First-principles data

Q: What does PBEsol give for the (110) surface of double perovskite Ba$_{2}$YOsO$_{6}$ (11.8 Å film) (remark: not the ground state; doubtful)?
A: The E$_{vac}$ − E$_{F}$ is 3.20 eV.

Q: What does r²SCAN give for a Cd-on-Mg substitution in Mg$_{2}$Pd$_{3}$Sn$_{3}$ (P6$_{3}$/mcm) (1 in 8)?
A: The substitution energy is 0.58 eV.

Task: estimate the PBEsol result for the (100) surface of Na$_{2}$HgSe$_{2}$ (I4/mmm) (10.6 Å film).
Answer: EA 3.65 eV

Task: estimate the r²SCAN result for the neutral Pb vacancy (next to 1 Se and 5 Te) in Pb$_{5}$CdSe$_{3}$Te$_{3}$ (P1) (24-atom cell, from the pure elements).
Answer: E$_{f}$ 2.26 eV

Task: estimate the PBEsol result for a (110)-oriented film of Co$_{2}$PtNi$_{2}$ (about 7 Å thick (on the ordered crystal's own axes), with Pd for the outermost Pt).
Answer: avg. NN distance r$_{NN}$ 2.384 angstrom, z$_{max}$ − z$_{min}$ of the atomic positions 5.811 angstrom and separation between a replacement atom and the closest atom in the rest of the thin film 2.648 angstrom

Task: estimate the r²SCAN result for a (10$\bar{1}$0)-oriented film of MgY$_{3}$N (about 8 Å thick ({211} on the underlying cubic axes), with La for the outermost Y).
Answer: N(E) within ~0.2 eV of E$_{F}$ 0.822 states/eV per atom

Q: What does LDA give for the (10$\bar{1}$0) surface of Zr$_{2}$MoB$_{6}$ (P6/mmm) (18.6 Å film) (remark: doubtful: it includes the strain energy of another functional's geometry)?
A: The surface energy is 3.24 J m⁻².

Task: estimate the PBEsol result for the (100) surface of BaCaPt (P4/nmm) (7.1 Å film).
Answer: surface energy 0.51 J m⁻²

Q: What does PET-OMAD-S (machine-learned potential) give for BaInSb (Pnma)?
A: The Hill shear modulus is 17.04 GPa, the Young's modulus (Voigt–Reuss–Hill average) is 43.36 GPa, the isotropic Poisson ratio (VRH) is 0.273, the speed of sound (longitudinal, polycrystalline) is 3.051 km s⁻¹, the isotropic aggregate V$_{S}$ is 1.706 km s⁻¹ and the Debye temperature from elastic wave velocities is 172.3 K.

Q: What does r2SCAN+rVV10 give for La$_{3}$Ni$_{2}$N$_{3}$P$_{2}$ (I4/mmm)?
A: The mean atomic volume is 15.3 Å³ per atom.

Q: What does r2SCAN+SOC give for GaAl$_{2}$P$_{2}$Sb (Cm)?
A: The computed band gap is 1.12 eV.

Task: estimate the r²SCAN result for La$_{2}$Cu$_{3}$Ga (Fmmm).
Answer: heat of formation -0.32 eV atom⁻¹

Q: What does r²SCAN give for Mn substituting for Fe (site 2 of 4) in Fe7Co (P-6m2) (3.57% Mn)?
A: The electron spin polarization in an energy window around E$_{F}$ is -74.94 %, the cell spin magnetic moment is 87.4 μ_B and the highest spin moment of any atom is 3.601 μ_B.

Q: What does HSE06 give for the (10$\bar{1}$0) surface of RhNiP (P$\bar{6}$2m) (20.4 Å film) (remark: doubtful: it includes the strain energy of another functional's geometry)?
A: The surface energy is 1.76 J m⁻².

Q: What does LDA give for the (110) surface of Nb4Ru5Co (C2/m) (11.9 Å film)?
A: The E$_{vac}$ − E$_{F}$ is 4.03 eV.

Q: What does r²SCAN give for In substituting for Ge (site 2 of 2) in SnGeTe2 (Pm) (1 in 8)?
A: The substitution energy is -0.65 eV.

Q: What does r²SCAN give for the (100) surface of C54 RuAl$_{2}$ (10.6 Å film)?
A: The E$_{vac}$ − E$_{F}$ is 4.61 eV.

Task: estimate the LDA result for the neutral As vacancy (site 1 of 5) in InAl$_{7}$PAs$_{7}$ (Cm) (32-atom cell, from the pure elements) (remark: doubtful: it includes the strain energy of another functional's geometry).
Answer: E$_{f}$ 3.99 eV

Q: What does PBEsol give for InSc$_{2}$AlO$_{6}$ (Cm)?
A: The heat of formation is -2.90 eV atom⁻¹.

Q: What does HISS give for the (110) surface of GdPtSi (I4$_{1}$md) (4.3 Å film) (remark: doubtful: it includes the strain energy of another functional's geometry)?
A: The surface energy is 1.87 J m⁻².

Experiment gives CaCO3 (Pnma) a volume of 11.35 Å³/atom (diffraction).
Q: What does r²SCAN give for aragonite (CaCO$_{3}$)?
A: The mean atomic volume is 11.2 Å³ per atom.

Task: estimate the r²SCAN result for the (010) surface of Ru3Ga2Al (Cmmm) (19.0 Å film).
Answer: E$_{vac}$ − E$_{F}$ 4.67 eV

Q: What does optB88-vdW give for a Hf-on-Nb substitution (14-fold site) in Nb$_{4}$W$_{2}$Mo$_{3}$ (P$\bar{3}$m1) (1 in 16) (remark: doubtful: it includes the strain energy of another functional's geometry)?
A: The substitution energy is 0.06 eV.

Task: estimate the vdW-DF result for CaMn$_{4}$Al$_{8}$ (Immm) (remark: not the ground state; doubtful).
Answer: N(E) within ~0.4 eV of E$_{F}$ 0.739 states/eV per atom